Computed values

DFT (PBEsol) run on Li4HgGeO4 (space group C2/m, no. 12) finished: average volume per atom = 10.7 Å3/atom
DFT-LDA run on SnGeSi2O8 (space group P2/m, no. 10), +0.75% equibiaxial strain in (001) finished: theoretical smallest direct gap = 2.121 eV
DFT (PBE) run on CdZnS2 (space group P3m1, no. 156), +0.75% axial strain in the [1-100] direction (remark: doubtful) finished: average ε∞ = 6.035, n_avg (long-wavelength limit, mean over directions) = 2.457
PET-OMAD-S+D3(BJ) (machine-learned potential) run on CdSe (space group P3221) (remark: doubtful) finished: average volume per atom = 21.5 Å3/atom [experiment: CdSe (P63mc): volume = 28.05 Å³/atom (diffraction)]